Simulation summary

- rhombohedral BiTlS2 (R-3m): DFT (LDA) volume per atom 25.2 A^3/atom [observed: volume = 26.59 Å³/atom (295 K, diffraction)]
- TaVN2 (P-6m2): optB86b-vdW volume per atom 9.6 A^3/atom
- A15 AlMo3 (Pm-3n), P = 3 GPa: DFT-r2SCAN volume per atom 14.9 A^3/atom
- tetragonal GeSiO4 (I-4): DFT-r2SCAN volume per atom 15.3 A^3/atom
- Cu: DFT-PBEsol volume per atom 11.3 A^3/atom [observed: volume = 11.58 Å³/atom (diffraction)]
- tetragonal LiRbS (P4/nmm): DFT (LDA) volume per atom 21.6 A^3/atom [observed: volume = 23.67 Å³/atom (diffraction)]
- AuCd-type PtMo, biaxially strained by +0.75% in the (010) plane: DFT-PBE volume per atom 15.6 A^3/atom
- CsCl-type RhY: optB88-vdW volume per atom 20.0 A^3/atom [observed: volume = 19.77 Å³/atom (diffraction)]
- LiZnN (F-43m): r2SCAN+rVV10 volume per atom 9.6 A^3/atom [observed: volume = 9.67 Å³/atom (diffraction)]
- half-Heusler AgMgSb: DFT (LDA) volume per atom 21.9 A^3/atom [observed: AgMgSb (I-4c2): volume = 22.27 Å³/atom (diffraction)]
- B2 OsTi: DFT-PBE volume per atom 14.9 A^3/atom [observed: volume = 14.47 Å³/atom (diffraction)]
- trigonal VHf2N3 (P-3m1): PET-MAD-S 1.6 (machine-learned potential) volume per atom 10.7 A^3/atom
- B1 BaSe: DFT-PBEsol volume per atom 35.1 A^3/atom [observed: volume = 35.94 Å³/atom (diffraction)]
- trigonal ZnBeSeTe (P3m1), biaxially strained by -1% in the (0001) plane: optB86b-vdW+U volume per atom 22.3 A^3/atom
- trigonal Al3InN4 (P3m1): DFT (LDA) volume per atom 11.4 A^3/atom
- rock salt ZrN (Fm-3m), biaxially strained by -2.25% in the (001) plane: DFT-r2SCAN volume per atom 11.6 A^3/atom [observed: unstrained ZrN (Fm-3m): volume = 11.99 Å³/atom (diffraction)]
- cubic Nb3HfC4 (Pm-3m): DFT (LDA) volume per atom 11.0 A^3/atom
- cubic MgCa3O4 (Pm-3m): DFT-PBEsol volume per atom 12.7 A^3/atom
- GeSi3 (P3m1), -1.5% uniaxial strain along [0001]: DFT-r2SCAN volume per atom 20.5 A^3/atom
- trigonal GeSi7 (P3m1): DFT (LDA) volume per atom 20.0 A^3/atom
- otavite (CdCO3) (R-3c): DFT (LDA) volume per atom 10.9 A^3/atom [observed: volume = 11.39 Å³/atom (diffraction)]
- zinc blende BP, uniaxial strain ∥ [111]: +1%: DFT (LDA) volume per atom 11.4 A^3/atom [observed: unstrained BP (F-43m): volume = 11.68 Å³/atom (diffraction)]
- NaCl-type HfC: DFT-PBE volume per atom 12.5 A^3/atom
- tetragonal B3N2As (I-4m2): GFN1-xTB (tight binding) volume per atom 8.2 A^3/atom